DFT (PBE) gives the (100) surface of R-Nb2O5 [C2/m] (6.5 Å film) an ionization energy of 5.83 eV. In the lab, Nb2O5 (phase not stated) shows an ionisation energy of 7.79 eV.

DFT-LDA predicts that a sheet of InGaSe2 [Cm] (2 layers) (remark: doubtful) has an ionization energy of 5.75 eV.

PBE+D3(BJ) predicts that an isolated sheet of SnSSe [P3m1] (2 monolayers) has an ionization energy of 5.95 eV.

DFT (PBEsol) predicts that the (0001) face of α-quartz SiO$_2$ [P3$_2$21] (film thickness 5.5 Å) has an ionization energy of 8.33 eV. In the lab, SiO2 (amorphous) shows an ionisation energy of 9.4 eV.

DFT (PBEsol) gives the (001) surface of Si [C2/m] (7.9 Å film, hydrogen-capped) an ionization energy of 4.97 eV.

DFT (PBE) predicts that the (110) face of ZrSiO$_4$ [F$\bar{4}$3m] (film thickness 8.8 Å) has an ionization energy of 5.81 eV.

rSCAN gives the (11$\bar{2}$0) face of CsLuS$_2$ [P6$_3$/mmc] (film thickness 9.9 Å) an ionization energy of 4.18 eV.

DFT (PBE) gives the (11-20) surface of PbCdTe2 [R-3m] (4.5 Å film) an ionization energy of 4.94 eV.

rSCAN predicts that the (10$\bar{1}$0) face of 2H-SiC (5.4 Å thick hydrogen-passivated film) has an ionization energy of 5.30 eV.

r2SCAN meta-GGA predicts that the (110) surface of ScAlN2 [P4/mmm] (8.6 Å film) has an ionization energy of 3.73 eV.

DFT (PBEsol) gives the (001) face of rock-salt CsCl [Fm$\bar{3}$m] (film thickness 6.9 Å) an ionization energy of 5.80 eV. In the lab, CsCl (Pm-3m) shows an ionisation energy of 7.71 eV (photoelectric threshold).

HSEsol gives a film, in (110) orientation, of ordered Sc$_{0.5}$In$_{0.5}$N (≈9-Å-thick layer, film plane {100} in the underlying cubic frame) an ionization energy of 4.29 eV.

r2SCAN+rVV10 gives an isolated sheet of GeBiSbSe$_4$ (remark: doubtful) an ionization energy of 4.91 eV.

rSCAN predicts that an isolated sheet of 3R-WS$_2$ (4 monolayers) (remark: doubtful) has an ionization energy of 5.15 eV. Experimentally, WS2 (R3m) has an ionisation energy of 5.74 eV (film, 1 layer).

DFT-LDA predicts that an isolated sheet of Hf$_2$ZrSe$_6$ [P$\bar{3}$1m] (3 monolayers) has an ionization energy of 5.69 eV.

DFT (PBE) gives the (110) face of thortveitite-type Mg$_2$As$_2$O$_7$ (film thickness 10.3 Å) an ionization energy of 7.64 eV.

PBE+D3(BJ) gives a sheet of Hf2ZrS4Te2 [C2/m] (2 layers) an ionization energy of 5.39 eV.

HSE06@PBE gives the (010) surface of InGaAlP3 [Cm] (3.9 Å film) an ionization energy of 6.17 eV.

r2SCAN+D3(BJ)-ATM predicts that an isolated sheet of berndtite (SnS$_2$) [P$\bar{3}$m1] (5 monolayers) has an ionization energy of 7.05 eV. As measured, SnS2 (P-3m1) has an ionisation energy of 6.54 eV.

PBEsol+D3 gives an isolated sheet of PbHgSe$_2$ [R3m] (2 monolayers) (remark: doubtful) an ionization energy of 5.81 eV.

LAK predicts that the (100) face of TiO$_2$(B) (film thickness 5.9 Å) has an ionization energy of 8.31 eV. As measured, TiO2 (anatase, I41/amd) has an ionisation energy of 7.3 eV (valence band maximum relative to vacuum).

PBE+D3(BJ) predicts that an isolated sheet of SnZnSe$_2$ [R3m] (1L) (remark: doubtful) has an ionization energy of 6.16 eV.

HSE06 hybrid DFT predicts that the (010) face of In$_2$AlAs$_2$Sb [Imm2] (film thickness 4.3 Å) has an ionization energy of 5.13 eV.

DFT (PBEsol) predicts that the (010) face of ordered Hf$_{0.5}$Zr$_{0.5}$O$_2$ [P2$_1$/m] (film thickness 5.4 Å) has an ionization energy of 5.56 eV.